We ran LDA on a sheet of ZnSnO2 and found that its average in-plane Young's modulus of the sheet is 36.48 N/m.
We ran HSE06 on B-diniobium pentoxide (C2/c) and found that its calculated lowest direct band-gap energy E_dir is 4.139 eV. Experiment gives Nb2O5 (orthorhombic, Pbam) a band gap of 3.5 eV.
When B2 ruthenium monoaluminide (+1.5% (111) biaxial strain, out-of-plane dimension fixed) is calculated with PBEsol, the mean nearest-neighbor separation is 2.577 Å, the minimum distance from Al to its nearest neighbors is 2.577 Å and the longest center-to-vertex distance in the Al coordination polyhedron is 2.612 Å.
When ClLiPY (R3m) ((0001) biaxial strain, ε = +2.25%) is calculated with AM05, the calculated lowest direct band-gap energy E_dir is 2.379 eV.
When CK2O7SiSn (P21/m) is calculated with PBE, the calculated band gap Eg is 3.3 eV.
We ran GFN1-xTB (tight binding) on HfTi3O8 (C222) (+2.25% uniaxial strain along [100]) and found that its calculated band gap Eg is 1.6 eV.
We ran PBEsol on zirconium orthogermanate (I-4m2) ((110) biaxial strain, ε = -1.5%) and found that its V/N is 12 Å³ per atom. In the lab, unstrained ZrGeO4 (I41/a) shows a volume of 10.41 Å³/atom (diffraction).
We ran r2SCAN on a 2D form of In4SSe2Te and found that its calculated band gap Eg is 1.8 eV.